Simulation summary

Formula & Symmetry & System & Theory & Theoretical band gap [eV] & experimental value \\
\hline
TiGeO4 & I-4m2 & - & r2SCANh+SOC & 3.70 & - \\
NiMg$_2$N$_2$ & No. 12 & -1.5% biaxial strain in the (001) plane & vdW-DF-cx & 0.00 & - \\
W & Im-3m & +1% uniaxial strain along [111] & optB86b-vdW & 0.00 & unstrained W (Im-3m): band gap = 0 eV (a metal, no gap) \\
AuGaIn$_2$O$_6$ & No. 2 & on the lattice of ScIn2AuO6 & PBEsol & 0.94 & - \\
PtSi$_2$ & No. 225 & - & optB88-vdW & 0.00 & - \\
AlPtLi$_2$ & No. 216 & - & HSE06 & 0.00 & - \\
MgRb$_2$GeTe$_4$ & No. 121 & - & B3LYP & 1.99 & - \\
fcc palladium & - & - & HSE12s & 0.00 & band gap = 0 eV (a metal, no gap) \\
Au3VTe4 & P-43m & - & HSE06 & 1.01 & - \\
Ga$_2$InAgBa & No. 44 & - & r2SCAN & 0.00 & - \\
LiTiPdGa & F-43m & - & PBE0 & 1.77 & - \\
zinc telluride & No. 181 & -2.4% biaxial strain in the (11-20) plane & DD-r2SCANH & 1.33 & unstrained ZnTe (zincblende, F-43m): band gap = 2.3 eV \\
tin monocarbide & No. 156 & +0.8% biaxial strain in the (0001) plane & TASK & 1.25 & - \\
GaInPSb & No. 156 & - & HSE06 & 0.56 & - \\
magnesium metasilicate post-perovskite & - & -2% uniaxial strain along [010] & HSE06 & 7.19 & unstrained MgSiO3 (enstatite, Pbca): band gap = 8.8 eV (300 K, normal-incidence specular reflectance) \\
scheelite hafnium germanate & - & +1.2% biaxial strain in the (001) plane & DD-RSH-CAM+SOC & 7.51 & - \\
cadmium selenogallate & No. 111 & on the lattice of CdGa2S4 & PBEsol & 1.24 & unstrained CdGa2Se4 (defect chalcopyrite, I-4): band gap = 2.43 eV (298 K) \\
AsBi$_3$P$_2$ & No. 8 & - & r2SCANh & 0.67 & - \\
GaIn$_2$Te$_2$Se & No. 164 & +1.5% biaxial strain in the (11-20) plane & HSE06 & 0.00 & - \\
Al$_4$PAs$_3$ & No. 38 & - & r2SCAN & 1.66 & - \\
YCo2P2 & I4/mmm & -2.4% biaxial strain in the (100) plane, other dimensions held & vdW-DF-cx & 0.00 & - \\
Cd$_3$HgS$_2$Se$_2$ & No. 160 & - & HSE06 & 0.00 & - \\
carbon diselenide & No. 167 & - & rVV10 & 1.82 & - \\
V$_3$ZrTi$_4$C$_4$ & No. 160 & - & SG4 & 0.00 & - \\
LuGaSe2 & R-3m & - & r2SCAN50 & 3.17 & - \\
scheelite-type YAsO4 & I41/a & - & r2SCANh & 6.02 & - \\
Zn$_3$MgS$_2$Se$_2$ & No. 160 & -1% uniaxial strain along [0001] & r2SCAN & 2.11 & - \\
magnesium monoxide & No. 225 & +0.75% uniaxial strain along [111] & HSE06 & 6.55 & unstrained MgO (rock salt, Fm-3m): band gap = 7.83 eV \\
MgCa$_3$O$_4$ & No. 65 & - & WC & 3.83 & - \\
Hg$_3$CdSTe$_3$ & No. 38 & - & r2SCAN & 0.00 & - \\
SnSi7 & P3m1 & +2.4% biaxial strain in the (0001) plane & PBEsol & 0.00 & - \\
A15 V3Ge & Pm-3n & +3.6% shear strain between [001] and [110] & HSEsol & 0.00 & unstrained V3Ge (Pm-3n): band gap = 0 eV (a metal, no gap) \\